DFT results

At the r2SCAN level, CrGa2 (C2/c, No. 15) shows a volume of 15.2 Å³/atom. As measured, Fe23B6 (Fm-3m) has a volume of 10.74 Å³/atom (diffraction). At the r2SCAN level, Cr23C6-type Fe23B6 (Fm-3m, No. 225) shows a volume of 10.4 Å³/atom. Measurements on TmCd2 (P-3m1) find a volume of 23.46 Å³/atom (diffraction). At the r2SCAN level, TmCd2 (P6/mmm, No. 191) shows a volume of 23.4 Å³/atom. At the r²SCAN+rVV10 level, Ca4Bi6O13 (Amm2) shows a volume of 16.0 Å³/atom. Experiment gives In2Se3 (P61) a volume of 28.22 Å³/atom (diffraction). At the r²SCAN+rVV10 level, γ-In2Se3 shows a volume of 28.9 Å³/atom. As measured, NbSn2 (Fddd) has a volume of 22.12 Å³/atom (diffraction). According to r2SCAN, NbSn2 (P6222, No. 180) has a volume of 20.8 Å³/atom. Experiment gives NbTe2 (C2/m) a volume of 26.20 Å³/atom (diffraction). At the r²SCAN+D4 level, NbTe2 (P63mc, No. 186) shows a volume of 28.0 Å³/atom. According to r2SCAN, Ra4ZrO6 (R-3c) has a volume of 19.9 Å³/atom.